With Slack's formula on r²SCAN's elastic constants, we obtain for chalcopyrite magnesium germanium phosphide a lattice thermal conductivity at 300 K by Slack's formula of 6.5 W/(m K). Calculations on Pt2InGa (space group Pmmn) with r2SCAN meta-GGA yield a ratio of the second-greatest to the greatest of the three principal plasma energies of 0.89, a share of sunlight that a flat surface absorbs of 38 %, a transmittance of daylight through a film 10 nm thick of 29 %, a plasmonic quality −ε1/ε2 at 633 nm of 0.14, a reflectance at 633 nm of 53 % and a contrast of the reflectance between polarisations at 633 nm of 28 points. Calculations on rhombohedral TmCuTe₂ (space group R3̄m) (temperature: 300, grain: 20, mass of: Cu, mass: 109.0) with Boltzmann equation in the hybrid HSE06, with Cu's mass set to 109 yield a mean lattice thermal conductivity in grains of 20 nm at 300 K by the Boltzmann equation in HSE06, with one element's mass changed of 0.90 W/(m K). With r2SCAN meta-GGA, we obtain for monoclinic CuSn₂Sb₃ (space group Cc) a volume of 31.7 Å³ per atom. Calculations on tetragonal RuRh₈ (space group I4/mmm) with r2SCAN meta-GGA yield a volume of 13.7 Å³ per atom. Calculations on Ga2GeTe (space group I-42d) (temperature: 300) with r²SCAN+rVV10 yield a lattice thermal conductivity along c at 300 K by the Boltzmann equation in r2SCAN of 9.55 W/(m K). Calculations on SiS2 (space group P21/c) with DD-RSH-CAM yield a calculated band gap of 5.13 eV. With r2SCAN meta-GGA, we obtain for tetragonal Cd₄BeTe₅ (space group I4̄) a bulk modulus of 43 GPa. With r2SCAN meta-GGA, we obtain for orthorhombic ScSiH (150) (space group Cmcm) a work function of 3.92 eV. With derived from AMSET without the carriers' screening of phonons (r²SCAN's bands fitted to HSE06's, with spin-orbit coupling), and from the phonons' Boltzmann equation (r²SCAN+rVV10), we obtain for tetragonal AgMg₂InTe₄ (space group I4̄2m) a peak figure of merit with electrons at 300 K for the calculated lattice of 0.0376. Calculations on trigonal GeIBr (space group P3̄m1) with HSE06+D3 yield a net magnetic moment of 0.00 μB per atom. Calculations on Zn2AsI (space group I-42d) with HSE06 hybrid DFT yield a volume of 28.0 Å³ per atom. With r2SCAN meta-GGA, we obtain for rhombohedral ordered MgTe₀.₅Se₀.₅ (space group R3m) an electronic permittivity by r2SCAN of 4.67. Calculations on orthorhombic La₅Si₃N₉ (space group Cmce) with r2SCAN meta-GGA yield a density of 6.14 g/cm³, an energy above competing phases of -56 meV/atom and a cohesive energy of 6.10 eV/atom. Calculations on rhombohedral Gd₃InO₆ (space group R3̄) with r2SCAN meta-GGA yield a shear modulus of 55 GPa and a Young's modulus of 147 GPa. When Ti0.75Sc0.25N (alloy, Fm-3m) is measured, the plasma energy is 6.7 eV (film, spectroscopic ellipsometry). With r²SCAN, from the Fermi surface, we obtain for orthorhombic ScTi₃N₄ (space group Cmmm) a mean plasma frequency of 5.97 eV.